Calculated properties

Calculations on monoclinic BePb$_3$SSe$_3$ (Cm) with r²SCAN yield a calculated smallest direct gap of 1.805 eV.
With MS-B86bl, we obtain for rhombohedral ordered IrSbTe$_{0.25}$S$_{0.75}$ (R3) (lattice parameters set to Ir$_4$Bi$_4$TeS$_3$ values) a calculated smallest direct gap of 1.285 eV.
Calculations on trigonal ordered AuCNTe$_{0.5}$Se$_{0.5}$ (P3m1) with HSE06 yield a calculated smallest direct gap of 0.190 eV.
Calculations on orthorhombic PbSe (Cmcm) with vdW-DF-C09 yield a calculated smallest direct gap of 0.871 eV. Measurements on PbSe (rocksalt, Fm-3m) find a smallest direct gap of 0.29 eV (300 K).
Calculations on BiF3 (P63/mmc) (at 10 GPa) with LDA yield a calculated smallest direct gap of 5.432 eV.
With HSE06, we obtain for orthorhombic AuRbSe (Cmcm) a calculated smallest direct gap of 2.988 eV.
Calculations on hexagonal As$_2$Ba$_3$Sb (P$\bar{6}$2m) (under biaxial strain of -3.6% in the (10$\bar{1}$0) plane, other dimensions fixed) with GW (G0W0@r2SCAN) yield a calculated smallest direct gap of 1.256 eV.
Calculations on triclinic C$_7$H$_7$NO$_3$S (P$\bar{1}$) (under 2 GPa) with GW (G0W0@r2SCAN) yield a calculated smallest direct gap of 4.166 eV.
With TASK, we obtain for tetragonal BeCd$_3$S$_4$ (I$\bar{4}$2m) (+2% [110] uniaxial strain) a calculated smallest direct gap of 3.108 eV.
Calculations on orthorhombic ordered Sc$_{0.2}$In$_{0.6}$Al$_{0.2}$N (Imm2) (biaxially strained by +3% in the (001) plane) with r2SCAN+SOC yield a calculated smallest direct gap of 0.963 eV.
With LC-ωPBE, we obtain for monoclinic CuLi$_2$S$_4$Sb (Pc) a calculated smallest direct gap of 7.189 eV.
Calculations on tetragonal CaCdO$_2$ (P4/nmm) with HSE06 yield a calculated smallest direct gap of 3.117 eV. Experiment gives Cd0.5Ca0.5O (alloy, Fm-3m) an optical gap of 2.83 eV.
Calculations on α-CdIn$_2$Se$_4$ (lattice parameters set to MgIn$_2$Se$_4$ values) with r²SCAN yield a calculated smallest direct gap of 1.385 eV. Experimentally, unstrained CdIn2Se4 (α, P-42m) has a smallest direct gap of 1.64 eV (optical absorption).
Calculations on triclinic Br$_4$Cd$_2$I$_4$PbSn (P$\bar{1}$) with B3LYP yield a calculated smallest direct gap of 3.609 eV.
With BEEF-vdW, we obtain for MgZn3C4N8 (R-3m) a calculated smallest direct gap of 2.542 eV.
With HISS+SOC, we obtain for triclinic C$_4$H$_{20}$B$_4$Cl$_2$N$_2$O$_6$ (P$\bar{1}$) (under 3 GPa) a calculated smallest direct gap of 6.067 eV.